At the r2SCAN+D4, harmonic level, SiH4 [I-43m] shows a frequency of the lowest-lying optic mode at the Brillouin-zone centre (r²SCAN, imaginary taken as negative) of 242 cm^-1, a highest q = 0 phonon frequency from the analytic part of the r2SCAN dynamical matrix of 2237 cm^-1, a r2SCAN minimum phonon frequency ω_min over cell-doubling modes (< 0 if imaginary) of 15 cm^-1 and a highest frequency in the r²SCAN phonon dispersion of 2261 cm^-1.
According to hybrid DFT (HSE06), Na6NbPS8 [F-43m, cubic] has a calculated smallest direct band-gap energy E_g,dir of 3.87 eV.
At the r2SCAN+rVV10 level, K3InBr4 [I4/mmm, tetragonal] shows a volume per atom of 35 Å³/atom.
At the DFT (r2SCAN) level, AgMnF3 [R-3c, rhombohedral] (start: r²SCAN) shows an E_g (r2SCAN starting point of G0W0) of 0.88 eV.
At the DFT (r2SCAN) level, LaPtAl [Pnma] shows a formation energy from the elements of -1.1 eV atom⁻¹.
At the PBEsol+DMFT at 600 K with a fixed double counting, paramagnetic level, GdFe4Ga2Al6 [Immm, orthorhombic] (double counting: fixed, kelvin: 600) shows a paramagnetic DMFT band gap of 0.0 eV, a m*/m_band (DMFT) of 2.8, an electronic specific heat coefficient γ per formula unit from dynamical mean-field theory of 142.8 mJ/(mol K²), a maximum single-axis long-lived local moment of the paramagnetic phase from DMFT of 1.1 μB and a largest single-axis instantaneous local moment from dynamical mean-field theory of 1.98 μB.
According to DFT (r2SCAN), Ba2GdPaO6 [Fm-3m, cubic] has a decomposition energy per O2 released of 11.64 eV per molecule and a relative mass loss Δm/m_0 for the first O2 release step of 1.1 %.
According to DFT (r2SCAN), VRh6GaH2 [Fm-3m, cubic] has a G-modulus of 133 GPa and a Young's modulus of elasticity of 340 GPa.
According to r2SCAN+rVV10, Na2NiO2 [Cmc21] has a magnetization M of 0.0 μ_B/atom.
At the DFT (r2SCAN) level, Pt2Al2Sn [P63/mmc] shows a theoretical density of 10.16 g/cm³, an energy above the lowest-energy combination of other phases of 51 meV per atom, a cohesive energy per atom of 5.21 eV atom⁻¹ and a total density of states (TDOS) at E_F of 0.31 per eV per atom.
According to hybrid DFT (HSE06), SnBrF3 [P4/mbm, tetragonal] has a calculated VBM–CBM gap of 2.3 eV.
At the r2SCAN+rVV10 level, TlLu2AsSe2 [R-3m, rhombohedral] shows a magnetization M of 0.0 μ_B/atom.
According to r2SCAN+rVV10, Li2AgAs [F-43m, cubic] has a maximum zone-center phonon frequency without the nonanalytic correction of 340 cm^-1.
At the DFT (r2SCAN) level, UHf4N5 [R-3m, rhombohedral] (remark: the magnetic order is undecided) shows a maximum magnetic moment on an individual atom of 1.60 μB, a net magnetization of 0.00 T, a spin polarization ratio at the Fermi energy (absolute value) of 0.0 % and an E(lowest non-FM order) − E(FM) of -4 meV per magnetic atom.
According to DFT (r2SCAN), NiMnSe2 [R3m, rhombohedral] has a maximum magnetic moment on an individual atom of 4.09 μB, a net magnetization of 0.00 T and an E(lowest non-FM order) − E(FM) of -190 meV per magnetic atom.
At the DFT (r2SCAN) level, Ba2CrOsO6 [P-6m2, hexagonal] shows a maximum magnetic moment on an individual atom of 2.17 μB and a net magnetization of 0.00 T.
At the DFT-PBE level, Sc3Si [Cmcm, orthorhombic] shows a volume per atom of 22 Å³/atom.
According to r2SCAN+U, Mn11SiO24 [P2, monoclinic] has a maximum magnetic moment on an individual atom of 2.56 μB, a net magnetization of 0.00 T and an E(lowest non-FM order) − E(FM) of -13 meV per magnetic atom.
According to DFT (r2SCAN), RbCrMo2O8 [P-3m1, trigonal] has a maximum magnetic moment on an individual atom of 2.32 μB, a net magnetization of 0.00 T and an E(lowest non-FM order) − E(FM) of -5 meV per magnetic atom.
At the DFT (r2SCAN) level, Ta4VGeC4 [P3m1, trigonal] shows a theoretical density of 12.53 g/cm³, an energy above the lowest-energy combination of other phases of 32 meV per atom, a cohesive energy per atom of 7.69 eV atom⁻¹ and a total density of states (TDOS) at E_F of 0.34 per eV per atom.
At the DD-r2SCANH with spin-orbit coupling level, Sr2CaBr6 [Pnnm] shows a bandgap difference (lowest direct − fundamental, DD-r2SCANH) of 0.00 eV.
At the r2SCAN+U fit to orders, mean field level, La2NiCrO6 [P21/c, monoclinic] shows a MFA Curie temperature from a fit to different magnetic orderings of 120 K.
At the r2SCAN+rVV10 level, KSb2O3Br [R3m] shows a theoretical density of 4.21 g/cm³, an energy above the lowest-energy combination of other phases of 51 meV per atom and a cohesive energy per atom of 3.91 eV atom⁻¹.
At the DFT-PBE level, half-Heusler ZrIrAs [F-43m] shows a calculated smallest direct band-gap energy E_g,dir of 0.26 eV.
At the r2SCAN+U level, CoFeF6 [P21, monoclinic] shows a maximum magnetic moment on an individual atom of 4.05 μB, a net magnetization of 0.00 T and an E(lowest non-FM order) − E(FM) of -107.1 meV per magnetic atom.
At the the Hubbard-I limit (on PBEsol, with multiplets scaled to measurement) level, CeNiBC [P4/nmm, tetragonal] shows a Hubbard-I f-ion valence of 3 and a valence-band-to-f charge-transfer energy in the Hubbard-I approximation of 5.5 eV.
At the r2SCAN+U+rVV10 level, spinel Li2MnCl4 shows a maximum magnetic moment on an individual atom of 4.35 μB, a net magnetization of 0.00 T and an E(lowest non-FM order) − E(FM) of -1 meV per magnetic atom.
At the PBEsol+U+V level, Cs2NiPdF6 [P4/mmm] (element: Pd) shows an average U value from linear response theory of 6.01 eV, a metal–ligand Hubbard ⟨V⟩ (LR) of 1.39 eV and a fraction of d character at the top of the valence band in PBEsol+U+V of 25 %.
At the HSEsol level, TlInCl4 [P2/c, monoclinic] shows a formation energy from the elements of -1.2 eV atom⁻¹.
At the DFT-PBE level, Cr4SiB4 [P-4m2] shows a theoretical density of 5.94 g/cm³, an energy above the lowest-energy combination of other phases of 26 meV per atom, a cohesive energy per atom of 5.58 eV atom⁻¹ and a total density of states (TDOS) at E_F of 0.57 per eV per atom.
At the DFT (r2SCAN) level, Mo5SiC4 [P-6m2, hexagonal] shows a volume per atom of 11 Å³/atom.
At the DFT (r2SCAN) level, CsAgCuF5 [C2/c, monoclinic] shows a formation energy from the elements of -2.0 eV atom⁻¹.